We ran HSE06 on Sr2AgSF3 (P4/nmm, no. 129) and found that its calculated band-gap energy is 2.5 eV.
We ran HSE06 on La3BiO6 (R-3) and found that its calculated band-gap energy is 3.9 eV.
We ran HSE06 on BYF (BaY2F8) (C2/m, no. 12) and found that its calculated band-gap energy is 9.5 eV.
When Ga15TiSn7IrO40 (P1, no. 1) is calculated with r2SCANh, the calculated band-gap energy is 1.9 eV.
We ran r2SCAN+rVV10 on Ba5La3Sb6 (P1, no. 1) and found that its calculated band-gap energy is 0.0 eV.
We ran r2SCAN on Pd9Zn9Si2 (P2/m, no. 10) and found that its calculated band-gap energy is 0.0 eV.
When ordered Ba0.5Sr0.5TeO3 (P21, no. 4) is calculated with HSE06, the calculated band-gap energy is 5.0 eV.
We ran HSE06 on GaGe2Si15Te2 (P-3m1, no. 164) and found that its calculated band-gap energy is 0.0 eV.
When Sr2CaAl2N4 (C2/c, no. 15) is calculated with DD-r2SCANH with spin-orbit coupling, the calculated band-gap energy is 3.9 eV.
When Ga20Sn4TeO40 (C2/m, no. 12) is calculated with r2SCANh, the calculated band-gap energy is 2.3 eV.
When CoSc2SbI2 (P3m1) is calculated with r2SCAN+rVV10, the calculated band-gap energy is 0.8 eV.
When BiCu3S3 (P212121) is measured, the optical gap is 1.45 eV (approximate value). We ran r2SCAN on wittichenite (BiCu3S3) and found that its calculated band-gap energy is 1.0 eV.
We ran HSEsol on LaY3Hf2Ta2N10 (P1, no. 1) and found that its calculated band-gap energy is 0.8 eV.
When MgAl2O4 (Pmma) is calculated with HSE06, the calculated band-gap energy is 6.5 eV.
When CdF2·2H2O (C2221, no. 20) is calculated with HSE06, the calculated band-gap energy is 5.8 eV.
When Ac4Al3CrO12 (P4/mmm, no. 123) is calculated with HSE06, the calculated band-gap energy is 5.0 eV.
We ran r2SCAN+rVV10 on Sc5Te6Se2 (C2/m, no. 12) and found that its calculated band-gap energy is 0.0 eV.
When LiAg3W2O8 (Pnnm, no. 58) is calculated with r2SCAN+U, the calculated band-gap energy is 2.4 eV.
We ran HSE06 on K2PbZnO4 (Pc) and found that its calculated band-gap energy is 2.5 eV.
When HfGeSe3 (R-3, no. 148) is calculated with DD-RSH-CAM with spin-orbit coupling, the calculated band-gap energy is 0.9 eV.
We ran HSE06 on ordered Mg0.2Zn0.8S (P3m1, no. 156) and found that its calculated band-gap energy is 3.5 eV.
When Rb3TlBi4Se8 (R-3m, no. 166) is calculated with HSE06, the calculated band-gap energy is 1.4 eV.
We ran r2SCAN on Fe3Al4N5 (C222, no. 21) and found that its calculated band-gap energy is 0.0 eV.
When SrGeTeO6 (P312, no. 149) is calculated with HSE06, the calculated band-gap energy is 5.1 eV.
We ran HSE06 on LiMo3Re3Te8 (P1, no. 1) and found that its calculated band-gap energy is 1.1 eV.
When ScGe (Pnma) is calculated with r2SCAN, the calculated band-gap energy is 0.0 eV.
We ran r2SCAN on Ru2Ir2Si3As (P21/c, no. 14) and found that its calculated band-gap energy is 0.0 eV.
When Al2Si9C9O4 (P3m1) is calculated with r2SCAN+rVV10, the calculated band-gap energy is 0.9 eV.
When Pb2SiO5 (C2/c, no. 15) is calculated with HSE06, the calculated band-gap energy is 2.9 eV.
We ran r2SCAN on MgSc6C2O6 (Cmcm) and found that its calculated band-gap energy is 0.2 eV.
When Li2TeS3 (P21/c) is measured, the band gap is 1.95 eV (powder, diffuse reflectance). When Li2TeS3 (P21/c) is calculated with r2SCAN, the calculated band-gap energy is 1.4 eV.
We ran HSE06 on Zn2InSbN4 (Pmn21, no. 31) and found that its calculated band-gap energy is 1.4 eV.